- Ca2Al2O5 [Ima2, orthorhombic]: Boltzmann equation in r²SCAN share of the lattice thermal conductivity that is tunnelling between modes at 300 K by the Boltzmann equation in r2SCAN 16.13 %, ratio of the best direction's lattice thermal conductivity to the worst's at 300 K by the Boltzmann equation in r2SCAN 1.33, lattice thermal conductivity in its worst direction at 300 K by the Boltzmann equation in r2SCAN 4.67 W/(m K), mean width of the phonons, as a share of their frequency, in r2SCAN at 300 K 3.3 %, mean lattice thermal conductivity in r2SCAN at 300 K 5.46 W/(m K)
- calcite-type ScBO3: Boltzmann equation in r²SCAN share of the lattice thermal conductivity that is tunnelling between modes at 300 K by the Boltzmann equation in r2SCAN 2.29 %, ratio of the best direction's lattice thermal conductivity to the worst's at 300 K by the Boltzmann equation in r2SCAN 1.07, lattice thermal conductivity in r2SCAN at 300 K in the worst direction 17.13 W/(m K), mean width of the phonons, as a share of their frequency, at 300 K by the Boltzmann equation in r2SCAN 1.09 %, mean lattice thermal conductivity at 300 K by the Boltzmann equation in r2SCAN 17.94 W/(m K) [measured: thermal conductivity = 23 W/(m K) (along c, 300 K, absolute steady-state longitudinal heat flow)]
- MgAl2GeN4 [I-42m, tetragonal]: Boltzmann equation in r²SCAN share of the lattice thermal conductivity that is tunnelling between modes at 300 K by the Boltzmann equation in r2SCAN 0.18 %, ratio of the best direction's lattice thermal conductivity to the worst's at 300 K by the Boltzmann equation in r2SCAN 1.04, lattice thermal conductivity in r2SCAN at 300 K in the worst direction 90.0 W/(m K), mean width of the phonons, as a share of their frequency, at 300 K by the Boltzmann equation in r2SCAN 0.25 %, mean lattice thermal conductivity at 300 K by the Boltzmann equation in r2SCAN 92.35 W/(m K)
- Ag2ZnSiTe4 [I-4]: Boltzmann equation in r²SCAN+rVV10 share of the lattice thermal conductivity that is tunnelling between modes at 300 K by the Boltzmann equation in r2SCAN 9.12 %, ratio of the best direction's lattice thermal conductivity to the worst's at 300 K by the Boltzmann equation in r2SCAN 1.08, lattice thermal conductivity in its worst direction at 300 K by the Boltzmann equation in r2SCAN 0.96 W/(m K), mean width of the phonons, as a share of their frequency, at 300 K by the Boltzmann equation in r2SCAN 3.84 %, mean lattice thermal conductivity at 300 K by the Boltzmann equation in r2SCAN 1.01 W/(m K)
- 10H-SiC [P3m1, trigonal]: Boltzmann equation in r²SCAN share of the lattice thermal conductivity that is tunnelling between modes at 300 K by the Boltzmann equation in r2SCAN 0.63 %, ratio of the best direction's lattice thermal conductivity to the worst's at 300 K by the Boltzmann equation in r2SCAN 1.46, lattice thermal conductivity in its worst direction at 300 K by the Boltzmann equation in r2SCAN 264.13 W/(m K), mean width of the phonons, as a share of their frequency, at 300 K by the Boltzmann equation in r2SCAN 0.13 %, mean lattice thermal conductivity at 300 K by the Boltzmann equation in r2SCAN 345.46 W/(m K) [measured: SiC (α, P63mc): thermal conductivity = 490 W/(m K) (300 K)]
- YSc2N3 [P-3m1, trigonal]: Boltzmann equation in r²SCAN share of the lattice thermal conductivity that is tunnelling between modes at 300 K by the Boltzmann equation in r2SCAN 2.65 %, ratio of the best direction's lattice thermal conductivity to the worst's at 300 K by the Boltzmann equation in r2SCAN 1.10, lattice thermal conductivity in its worst direction at 300 K by the Boltzmann equation in r2SCAN 14.87 W/(m K), mean width of the phonons, as a share of their frequency, at 300 K by the Boltzmann equation in r2SCAN 1.70 %, mean lattice thermal conductivity at 300 K by the Boltzmann equation in r2SCAN 15.88 W/(m K)
- La3BiS6 [R-3, rhombohedral]: Boltzmann equation in r²SCAN share of the lattice thermal conductivity that is tunnelling between modes at 300 K by the Boltzmann equation in r2SCAN 9.37 %, ratio of the best direction's lattice thermal conductivity to the worst's at 300 K by the Boltzmann equation in r2SCAN 1.12, lattice thermal conductivity in its worst direction at 300 K by the Boltzmann equation in r2SCAN 2.40 W/(m K), mean width of the phonons, as a share of their frequency, at 300 K by the Boltzmann equation in r2SCAN 2.31 %, mean lattice thermal conductivity at 300 K by the Boltzmann equation in r2SCAN 2.59 W/(m K)
- Sc2TeS2 [Immm, orthorhombic]: Boltzmann equation in r²SCAN+rVV10 share of the lattice thermal conductivity that is tunnelling between modes at 300 K by the Boltzmann equation in r2SCAN 2.34 %, ratio of the best direction's lattice thermal conductivity to the worst's at 300 K by the Boltzmann equation in r2SCAN 1.72, lattice thermal conductivity in its worst direction at 300 K by the Boltzmann equation in r2SCAN 4.66 W/(m K), mean width of the phonons, as a share of their frequency, at 300 K by the Boltzmann equation in r2SCAN 3.26 %, mean lattice thermal conductivity at 300 K by the Boltzmann equation in r2SCAN 6.68 W/(m K)